First-principles data

Task: estimate the r2SCAN+rVV10 result for Gd2O2Te (I4/mmm).
Answer: shear modulus 45 GPa and Young's modulus 114 GPa

Q: What does r2SCAN+U give for CsZrVF7 (Cmcm)?
A: The density is 4.31 g/cm³ and the energy above competing phases is 28 meV/atom.

Task: estimate the DFT (r2SCAN) result for Pa2Au2In (P4/mbm, no. 127).
Answer: volume 24 Å³/atom

Q: What does r2SCAN+D4 give for gamma-Ag3SI?
A: The volume is 23 Å³/atom.
In the lab, it shows a volume of 23.27 Å³/atom (diffraction).

Task: estimate the DFT (r2SCAN) result for Mo2CrSi6 (I4/mmm).
Answer: energy of formation -0.4 eV/atom

Task: estimate the r2SCAN+U result for Ni3TeO6 (P1, no. 1) (remark: the magnetic order is undecided).
Answer: largest atomic moment 1.71 μB, magnetisation 0.00 T and lead of parallel spins over the best other order -7 meV per magnetic atom
In experiments on Ni3TeO6 (R3), the ordered moment is 2.03 μB (for Ni, neutron powder diffraction).

Q: What does r2SCAN linear response, mean field give for NiO (P-3m1, no. 164) (transition: Néel)?
A: The mean-field Néel temperature by linear response is 584 K.

Q: What does r2SCAN+U+rVV10 give for MnSiO3 (R-3, no. 148)?
A: The volume is 9 Å³/atom.
When MnSiO3 (P-1) is measured, the volume is 11.50 Å³/atom (diffraction).

Task: estimate the DFT (r2SCAN) result for TlCr4VS8 (C2/m, no. 12).
Answer: energy of formation -1.0 eV/atom

Q: What does DFT (r2SCAN) give for CrWMoO6 (P312, no. 149)?
A: The energy of formation is -2.2 eV/atom.

Task: estimate the r2SCAN+U+rVV10 result for CrF3 (I4132, no. 214).
Answer: largest atomic moment 2.42 μB, magnetisation 0.49 T and lead of parallel spins over the best other order 4 meV per magnetic atom
When CrF3 (R-3c) is measured, the ordered moment is 3 μB (for Cr, 4.2 K).

Task: estimate the r2SCAN+rVV10 result for Na2La2Sb2O (I4/mmm, no. 139).
Answer: bulk modulus 56 GPa

Task: estimate the DFT (PBE) result for KCrF3 (P3121, no. 152).
Answer: largest atomic moment 3.08 μB, magnetisation 0.62 T and lead of parallel spins over the best other order 19 meV per magnetic atom
As measured, KCrF3 (monoclinic perovskite (I112/m), C2/m) has an ordered moment of 3.34 μB (for Cr, 10 K, neutron powder diffraction).

Task: estimate the DFT (r2SCAN) result for Mg2Pt2Pb (P4/mbm).
Answer: density 11.66 g/cm³, energy above competing phases 135 meV/atom, cohesive energy 4.11 eV/atom and states at Fermi level 0.35 per eV per atom

Task: estimate the HSEsol result for Cs2Hg6S7 (P42nm, no. 102).
Answer: volume 27 Å³/atom
Experiment gives it a volume of 27.62 Å³/atom (215 K, diffraction).

Task: estimate the DFT (r2SCAN) result for CmNi2GeP (I4mm, no. 107).
Answer: largest atomic moment 6.84 μB, magnetisation 0.00 T, size of the spin polarisation at Fermi level 0.0 % and lead of parallel spins over the best other order -18 meV per magnetic atom